Calculated properties

Experiment gives Rh (Fm-3m) a bulk modulus of 276 GPa (fcc, 298 K, annealed).
Q: What does PBE give for face-centered cubic Rh?
A: The bulk modulus is 253 GPa.

Task: estimate the GFN1-xTB (tight binding) result for α-Sn (-2% uniaxial strain along [111]).
Answer: lowest optical phonon at the zone centre (negative if imaginary) 215.8 cm⁻¹

Q: What does PBE+D3(BJ) give for rock-salt MgS [Fm-3m] (-1% biaxial strain in the (001) plane)?
A: The electron effective mass is 0.34 m_e.

Task: estimate the revPBE+D3(BJ) result for ZnSiN2 [R3m] (-3% biaxial strain in the (0001) plane).
Answer: calculated band gap 0.83 eV

Q: What does PET-OMat-S (machine-learned potential) give for tetragonal PdRuSi2 [P4/mmm, No. 123]?
A: The bulk modulus is 186 GPa.

Task: estimate the PBEsol result for alpha-LiFeO2-type InLiO2.
Answer: hole mass (harmonic mean over directions) 1.024 m_e

Q: What does Tersoff (force field) give for SiGe [P-6m2] (+1.2% biaxial strain in the (0001) plane)?
A: The energy relative to the unstrained cell is 3.759 meV/atom and the mean in-plane stress, positive in tension is 2.317 GPa.

Q: What does PBEsol give for antifluorite Na2Se?
A: The bulk modulus is 25 GPa.

As measured, CeO2 (Fm-3m) at ambient pressure has a volume of 13.20 Å³/atom (diffraction).
Task: estimate the PET-OMat-S (machine-learned potential) result for ceria (CeO2) (at 2.5 GPa).
Answer: volume 13.4 Å³/atom

Measurements on ScSe (Fm-3m) find a volume of 20.09 Å³/atom (diffraction).
Task: estimate the PBEsol result for rock-salt ScSe.
Answer: volume 19.6 Å³/atom

Experiment gives Al2GaN3 (alloy, P63mc) a band gap of 4.87 eV (film, optical transmittance and reflectance).
Q: What does PBE0@PBE give for tetragonal Al2GaN3 [I4/mmm, No. 139] (-2.25% biaxial strain in the (100) plane, other dimensions held)?
A: The calculated band gap is 5.08 eV.

Measurements on WCaO4 (I41/a) find a volume of 13.03 Å³/atom (diffraction).
Task: estimate the PBE result for scheelite WCaO4.
Answer: volume 13.5 Å³/atom